First-principles data

SnGe3 (R3m), (11-20) slab, hydrogen-terminated film, 8.3 Å thick by PBE+D3(BJ) -> E_vac − E_VBM 4.35 eV
3C-gallium phosphide, (110) slab, film thickness 17.3 Å by DFT (PBEsol) -> E_vac − E_VBM 5.30 eV [experimental value: ionisation energy = 5.95 eV ((110) face)]
NbOBrI (C2), sheet, 2 layers by PBE+D3(BJ) -> E_vac − E_VBM 5.51 eV
HfSe2 (hafnium diselenide) (P63/mmc), isolated sheet, N = 2 layers by DFT (PBE) -> E_vac − E_VBM 6.07 eV
ZnHgTe2 (R3m), (11-20) slab, film thickness 9.1 Å by DFT (PBE) -> E_vac − E_VBM 5.13 eV
cubic barium fluoride (Fm-3m), (111) slab, film thickness 18.0 Å by DFT (PBEsol) -> E_vac − E_VBM 7.27 eV
Al4TeSeS2, isolated sheet by BLYP+D3(BJ) (remark: doubtful) -> E_vac − E_VBM 5.14 eV
Bi4S3Te3 (Cm), isolated sheet, N = 2 layers by HSEsol (remark: doubtful) -> E_vac − E_VBM 5.06 eV